Calculated properties

crystal  space group  system  experiment  method  net magnetic moment [μB per atom]
ordered Mg$_{0.5}$CdZn$_{0.5}$CoO$_3$  No. 8  -  -  PBE  0.5
TiCrN$_2$  No. 174  -  -  RPBE  0.0
lacunar spinel V$_4$GaS$_8$  No. 216  -  saturation moment per atom = 0.062 μB  PBEsol  0.3
nickel (Ni)  -  (001) slab, 10.4 Å film  -  PBE  0.7
MnRuP$_2$  No. 26  (010) slab, 18.3 Å film  -  r2SCAN+rVV10  0.4
NiWO4  P2/c  (001) surface, 7.4 Å film  -  PBEsol  0.3
PdCo$_2$  No. 194  (10$\bar{1}$0) slab, 3.6 Å film  -  PBE  1.4
CuFe  No. 166  -  CuFe (alloy, Fm-3m): saturation moment per atom = 1.162 μB (0 K, saturation magnetization)  PBEsol  1.3